Calculated properties

Within SOGGA, Au substituting for Fe (site 1 of 2) in Fe3Ni (space group I4/mmm) (1 in 27) is found to have a density of states N(E) averaged over approximately EF ± 0.4 eV of 1.197 states/eV per atom, a spin polarisation of the electronic states near the Fermi level of -21.96 %, a net magnetic moment of the simulation cell (spin only) of 69.41 Bohr magnetons and a largest on-site spin moment of 2.496 Bohr magnetons.

Within HSE06 hybrid DFT, a substitutional In impurity at the Si site in zirconium molybdenum silicide (Zr2MoSi2) (space group P4/mbm, no. 127) (1 out of 12) is found to have a substitution energy of 2.63 eV.

Within r2SCAN meta-GGA, a substitutional Cu impurity at the Ti site in rhombohedral barium titanium oxide (1 out of 9) is found to have a substitution energy of 10.38 eV.

strontium lanthanum copper telluride (SrLaCuTe3) (space group P2_1/m, no. 11) was studied in r2SCAN meta-GGA, where its calculated direct band gap equals 0.670 eV.

Within PET-OMAD-S (machine-learned potential), Li2SrPH (space group Cmcm, no. 63) is found to have a formation energy from the elements of -0.78 eV atom⁻¹.

Within GGA-PBEsol, alpha-Cs3Sb2Cl9 (space group P-3m1) is found to have a calculated maximum gap around the Fermi energy of 2.166 eV and a calculated occupied-unoccupied gap of 2.166 eV. Experimentally, Cs3Sb2Cl9 (P-3m1) has an optical gap of 2.86 eV (295 K, UV-vis absorption).

The (100) surface of PtNi6Zn2 (space group C2/m) (11.3 Å film) was studied in vdW-DF, where its E_vac − EF equals 3.86 eV.

A (001) thin film of intermetallic PtCu4 (t ≈ 7 Å, outermost Cu atoms replaced with Ag) was studied in HSEsol, where its density of states N(E) averaged over approximately EF ± 0.2 eV equals 0.266 states/eV per atom.